DFT results

Q: What does DFT-PBEsol give for the (001) surface of Pd2Al (Pnma) (15.6 Å film)?
A: The work function is 4.55 eV.

Q: What does DFT-PBEsol give for substitutional antimony on the silicon site in tetragonal TiTa2Si2 (P4/mbm) (1 in 12)?
A: The density of states within about 0.4 eV of the Fermi level is 0.445 states/eV per atom.

Q: What does DFT-PBEsol give for orthorhombic Ga3AlPAs3 (Pmm2)?
A: The mean electron effective mass is 0.07 m_e.

Q: What does DFT-PBEsol give for substitutional zirconium on the niobium site in a sheet of NbTe3 (1 in 8)?
A: The density of states within about 0.4 eV of the Fermi level is 0.457 states/eV per atom.

Task: estimate the PBEsol+DMFT result for TaCoTe2 (P21/c).
Answer: largest lasting moment of a d shell in the paramagnet 0.209 μB, largest instantaneous moment of a d shell 1.416 μB and mass enhancement of the quasiparticles 1.271

Task: estimate the DFT-PBEsol result for the (111) surface of Ir3Rh (Pm-3m) (8.8 Å film).
Answer: work function 5.52 eV

Task: estimate the r2SCAN-L result for a neutral Mg-on-La antisite in MgLaSn6 (P4/mmm) (32-atom cell, from the pure elements) (remark: doubtful: it includes the strain energy of another functional's geometry).
Answer: formation energy 3.01 eV

Q: What does DFT-PBEsol give for orthorhombic Nb2Ru (Fmmm)?
A: The shear modulus (Hill average) is 64.57 GPa, the Young's modulus (Hill average) is 177.3 GPa, the Poisson's ratio (Hill average) is 0.373, the longitudinal speed of sound in a polycrystal is 5.698 km/s, the transverse speed of sound in a polycrystal is 2.565 km/s and the elastic Debye temperature is 340.5 K.

Task: estimate the LC-ωPBE result for Cd substituting for Cu in CuAlSe2 (P42/m) (1 in 8) (remark: doubtful).
Answer: computed widest gap near the Fermi level 5.480 eV
In experiments on undoped CuAlSe2 (chalcopyrite, I-42d), the band gap is 2.71 eV.

Q: What does DFT-r2SCAN give for a (11-20)-oriented rhombohedral Fe2CoNi4 surface (R3m) (4.9 Å film)?
A: The surface energy is 2.41 J/m2.

Task: estimate the DFT-r2SCAN result for a (010)-oriented monoclinic Ni3AgSn2Sb surface (Cm) (6.2 Å film).
Answer: mean distance to the nearest neighbour 2.519 Å, distance between the film's outermost nuclei 4.469 Å and shortest distance between two atoms 2.443 Å

Q: What does DFT-PBEsol give for CrFe2PtPd2 (C2/m)?
A: The volume is 13.5 Å³/atom.

Q: What does r2SCAN+SOC give for a (11-20)-oriented trigonal BaSrZn2Sn2 surface (P-3m1) (4.6 Å film) (remark: doubtful: it includes the strain energy of another functional's geometry)?
A: The surface energy is 0.74 J/m2.

Q: What does HLE16 give for substitutional bismuth on the tungsten site (next to 6 Se) in trigonal W3MoSe3Te5 (P3m1) (1 in 9)?
A: The computed gap between filled and empty levels is 0.000 eV.

Q: What does PET-OMat-S (machine-learned potential) give for monoclinic W7Mo5 (C2/m) (remark: without LO-TO splitting)?
A: The highest zone-center phonon frequency is 259 cm-1.

Q: What does DFT-HSE06 give for Pb8S5Se3 (P-1)?
A: The computed widest gap near the Fermi level is 0.834 eV and the computed gap between filled and empty levels is 0.834 eV.

Task: estimate the DFT-PBEsol result for ScPd2Ga (P63/mmc).
Answer: volume 16.6 Å³/atom
Measurements on ScPd2Ga (Fm-3m) find a volume of 15.97 Å³/atom (diffraction).

Q: What does DFT-PBEsol give for orthorhombic LiCuZnHfS4 (P222)?
A: The mean electronic relative permittivity is 6.702 and the long-wavelength refractive index (mean over directions) is 2.589.

Task: estimate the PET-OMat-S (machine-learned potential) result for tetragonal ScAg8 (I4/mmm) (remark: without LO-TO splitting).
Answer: highest zone-center phonon frequency 198 cm-1

Q: What does DFT-r2SCAN give for a (010)-oriented orthorhombic BaMgO2 surface (Pnma) (8.7 Å film) (remark: doubtful: it includes the strain energy of another functional's geometry)?
A: The surface energy is 1.27 J/m2.

Q: What does DFT-PBEsol give for substitutional platinum on the scandium site in wolframite-type ScTaO4 (1 in 4)?
A: The substitution energy is 9.57 eV.

Task: estimate the DFT-r2SCAN result for Na3Cu3P2Se4S4 (P1).
Answer: mean distance from Se to its 2 nearest neighbours 2.334 Å

Task: estimate the DFT (LDA) result for substitutional mercury on the thallium site in monoclinic RbTlIn2I4 (P2/m) (1 in 4) (remark: doubtful: it includes the strain energy of another functional's geometry).
Answer: substitution energy 2.07 eV

Q: What does DFT-HSE06 give for the (010) surface of BaSr2RhO5 (Immm) (8.9 Å film)?
A: The density of states within about 0.2 eV of the Fermi level is 0.036 states/eV per atom, the spin polarisation near the Fermi level is -100 % and the largest spin moment on one atom is 0.728 μB.